Simulation summary

We ran r2SCAN+D4 on orthorhombic Ta3Nb2O11Cl2 (Amm2, No. 38) and found that its V/N is 16 Å^3/atom.
We ran r2SCAN+rVV10 on rock salt strontium sulphide and found that its V/N is 27 Å^3/atom. Experimentally, it has a volume of 27.27 Å³/atom (diffraction).
When orthorhombic Cs12Ag5BiCuV5Te24 (F222, No. 22) is calculated with r2SCAN+rVV10, the V/N is 39 Å^3/atom.
We ran DFT-r2SCAN on hexagonal zirconium mononitride (ZrN) (P63/mmc, No. 194) (spin polarization neglected) and found that its V/N is 12 Å^3/atom. Experiment gives ZrN (Fm-3m) a volume of 11.99 Å³/atom (diffraction).
When tetragonal lead monoxide (PbO) (P4/ncc, No. 130) is calculated with DFT-r2SCAN, the V/N is 25 Å^3/atom. Experiment gives PbO (P4/nmm) a volume of 19.83 Å³/atom (295 K, diffraction).
We ran DFT-r2SCAN on monoclinic Pb3HgRu4O14 (C2, No. 5) and found that its V/N is 13 Å^3/atom.
When orthorhombic Na3HI2 (Immm, No. 71) (spin polarization neglected) is calculated with r2SCAN+rVV10, the V/N is 27 Å^3/atom.
We ran r2SCAN+D4 on cubic Lu2C (Fd-3m, No. 227) and found that its V/N is 20 Å^3/atom.
When Na7Be8MnSiO4(AsO4)7 (C2) is calculated with DFT-r2SCAN, the V/N is 12 Å^3/atom.
We ran DFT-r2SCAN on trigonal Ca9As2Se6 (P-31m, No. 162) and found that its V/N is 28 Å^3/atom.
We ran DFT-PBEsol on tetragonal MgCu2Si2 (I4/mmm, No. 139) and found that its V/N is 15 Å^3/atom.
We ran DFT-r2SCAN on monoclinic HgScAlSiO6 (C2, No. 5) and found that its V/N is 12 Å^3/atom.